Computed values

When ordered PtS$_{0.5}$SeTe$_{0.5}$ (space group P3m1, #156) is calculated with LDA (VWN), the DOS near E$_{F}$ (about ±0.2 eV) is 0.205 states/eV per atom.
We ran DFT-HSE06 on ZrZn$_{2}$Ga (space group Fm$\bar{3}$m, #225) (remark: without LO-TO splitting) and found that its maximum zone-center phonon frequency (no LO-TO splitting) is 189 1/cm.
When Ba$_{2}$LaSbO$_{6}$ (space group C2/m, #12) is calculated with DFT-PBEsol, the static dielectric constant κ is 22.9. In the lab, Ba2LaSbO6 (R-3) shows a static permittivity of 15.8 (polycrystal, resonant modes of a filled microwave cavity).
When PbSn$_{2}$ZnS$_{4}$ (space group Cm, #8) (+3% biaxial strain parallel to (100), zero out-of-plane strain) is calculated with HSEsol, the computed lowest direct bandgap is 1.825 eV, the total energy per atom referenced to zero strain is 10.55 meV/atom and the mean biaxial stress (tension positive) is 2.133 GPa.
When YGaTe$_{2}$ (space group Amm2, #38) is calculated with DFT-r2SCAN, the ΔE$_{f}$ is -1.13 eV/atom.
When LaAuSn (space group P63mc) (-2% biaxial strain in the (0001) plane) is calculated with PET-OMat-S (machine-learned potential), the volume per atom is 26.1 Å³ per atom.
When RhCuAl$_{6}$ (space group Fm$\bar{3}$m, #225) is calculated with DFT-PBEsol, the volume per atom is 14.5 Å³ per atom.
When Pb$_{2}$CuAuO$_{4}$ (space group P4/mmm, #123) is calculated with DFT-HSE06, the DOS near E$_{F}$ (about ±0.2 eV) is 0.275 states/eV per atom.
We ran DFT-PBEsol on BaTiMnAs$_{2}$O (space group Pmmm, #47) and found that its speed of sound (longitudinal, polycrystalline) is 4.712 km/s, its polycrystalline transverse sound velocity is 2.680 km/s and its θ$_{D}$ from elastic constants is 334.8 K.
When Na$_{2}$Al$_{2}$OSe$_{3}$ (space group C2, #5) is calculated with r2SCAN+D4, the minimum optical phonon frequency ω$_{min}$ at the Γ point (imaginary modes negative) is 64.07 1/cm, the mean high-frequency relative permittivity is 4.083 and the directionally averaged long-wavelength refractive index is 2.021.
We ran DFT-HSE06 on HfTaSe$_{2}$Te$_{2}$ (space group P$\bar{3}$m1, #164) and found that its DOS near E$_{F}$ (about ±0.2 eV) is 0.386 states/eV per atom.
When ordered ZrS$_{0.5}$Se$_{0.5}$Te (space group P3m1, #156) (+1.6% [11$\bar{2}$0] uniaxial strain) is calculated with rVV10, the DOS near E$_{F}$ (about ±0.2 eV) is 0.498 states/eV per atom, the total energy per atom referenced to zero strain is 1.262 meV/atom and the longitudinal stress in uniaxial tension (+) or compression (−) is 0.909 GPa.
We ran PET-MAD-S 1.6 (machine-learned potential) on CdInPSe (space group R3m, #160) and found that its minimum optical phonon frequency ω$_{min}$ at the Γ point (imaginary modes negative) is 42.67 1/cm.
We ran DFT-r2SCAN on VBiTe (space group Pmn2$_{1}$, #31) (remark: not the ground state) and found that its minimum optical phonon frequency ω$_{min}$ at the Γ point (imaginary modes negative) is 48.46 1/cm.
When Na2Ba2BiSb (space group P-4m2) is calculated with PBE0, the computed energy gap is 2.11 eV.
We ran DFT-HSE06 on NaCl-type CdS (+4.5% [001] uniaxial strain) (remark: without LO-TO splitting) and found that its maximum zone-center phonon frequency (no LO-TO splitting) is 153 1/cm. As measured, CdS (F-43m) has a highest zone-centre phonon of 246 cm⁻¹ (film, 4.1 nm, 100 K, in situ resonant Raman).